{"formula": "PdAuCoSn2", "sg": "P3m1", "xc": "r2SCAN", "volume per atom [Å³/atom]": 18}
{"formula": "Ti2W3", "sg": "R-3m", "xc": "SevenNet-0 (machine-learned potential)", "volume per atom [Å³/atom]": 16}
{"formula": "In2Ga3As4Sb", "sg": "Cm", "xc": "r2SCAN+D3(BJ)-ATM", "volume per atom [Å³/atom]": 26}
{"formula": "TaN2F4", "sg": "P-1", "xc": "vdW-DF2", "remark": "doubtful: the cell's symmetry or starting geometry may have kept it from a lower structure", "volume per atom [Å³/atom]": 17}
{"formula": "VIr2Zn", "sg": "P4/mmm", "xc": "r2SCAN", "volume per atom [Å³/atom]": 14}
{"formula": "HfBe2", "sg": "P6/mmm", "xc": "HISS", "volume per atom [Å³/atom]": 13}
{"formula": "YZnCuSi2", "sg": "I-4m2", "xc": "MS2", "volume per atom [Å³/atom]": 16}
{"formula": "KClF", "sg": "I4/mmm", "xc": "HSE06", "volume per atom [Å³/atom]": 23}
{"formula": "Zn3Al", "sg": "C2/m", "case": "(010) in-plane biaxial strain of +2%", "xc": "HSE06", "remark": "doubtful: the k-mesh, or the interpolation on it, may be too coarse", "volume per atom [Å³/atom]": 16}
{"formula": "BaCu2Al3", "sg": "P6/mmm", "xc": "LDA", "volume per atom [Å³/atom]": 18}
{"formula": "Rh4SiP", "sg": "R-3m", "xc": "r2SCAN+SOC", "volume per atom [Å³/atom]": 14}
{"formula": "Y4Hf3ZrPb4", "sg": "C2/m", "xc": "PET-OMat-S (machine-learned potential)", "volume per atom [Å³/atom]": 27}
{"formula": "Rb2LaBiS4", "sg": "P2/m", "xc": "r2SCAN+SOC", "volume per atom [Å³/atom]": 30}
{"formula": "PdNiSn", "sg": "P4/nmm", "xc": "LDA", "volume per atom [Å³/atom]": 15}
{"formula": "half-Heusler MgAuSn", "sg": "F-43m", "experiment": "volume = 21.95 Å³/atom (diffraction)", "xc": "HSE06", "volume per atom [Å³/atom]": 22}
{"formula": "Ga3AlAs2Bi2", "sg": "Pmm2", "xc": "r2SCAN", "volume per atom [Å³/atom]": 27}
{"formula": "PdPt2Sb2", "sg": "R-3m", "xc": "HSE06", "volume per atom [Å³/atom]": 20}
{"formula": "SrSnSe2", "sg": "P4/mmm", "xc": "LDA", "volume per atom [Å³/atom]": 27}
{"formula": "Ca6ZrS8", "sg": "Fm-3m", "xc": "HSE06", "volume per atom [Å³/atom]": 24}
{"formula": "TiRu2AgAl2", "sg": "Cmmm", "xc": "HSE06", "volume per atom [Å³/atom]": 14}
{"formula": "MgCuZnCdSe4", "sg": "I-4", "case": "at 2 gigapascals", "xc": "HSE06", "volume per atom [Å³/atom]": 24}
{"formula": "4H-tin disulfide", "case": "uniaxial [11-20] strain of -3.6%", "xc": "r2SCAN+D3(BJ)", "volume per atom [Å³/atom]": 23}
{"formula": "Zn4S2SeTe", "sg": "P4mm", "xc": "AM05", "volume per atom [Å³/atom]": 20}
{"formula": "ZnAs (zinc monoarsenide)", "sg": "Pbca", "experiment": "volume = 19.49 Å³/atom (300 K, diffraction)", "xc": "PET-OMat-S (machine-learned potential)", "volume per atom [Å³/atom]": 20}
{"formula": "YAgSn2S4", "sg": "P2/m", "xc": "LDA", "volume per atom [Å³/atom]": 22}
{"formula": "MgRh5", "sg": "R32", "case": "(0001) in-plane biaxial strain of -1.2%", "xc": "PBEsol", "volume per atom [Å³/atom]": 14}
{"formula": "CsVBr6", "sg": "C2/m", "xc": "rev-vdW-DF2", "volume per atom [Å³/atom]": 35}
{"formula": "HgZn3SeTe3", "sg": "R3m", "case": "at 2 gigapascals", "xc": "HSE06", "volume per atom [Å³/atom]": 28}
{"formula": "TaNbW10", "sg": "P-1", "xc": "PBEsol", "volume per atom [Å³/atom]": 16}
{"formula": "BaCo2Ge2", "sg": "I4/mmm", "xc": "MACE-MPA-0 (machine-learned potential)", "volume per atom [Å³/atom]": 20}
{"formula": "MoNb2Al9", "sg": "Fmmm", "xc": "PBEsol", "volume per atom [Å³/atom]": 15}
{"formula": "Ti3Ir2NiZnAl2", "sg": "Amm2", "xc": "MACE-MPA-0 (machine-learned potential)", "volume per atom [Å³/atom]": 15}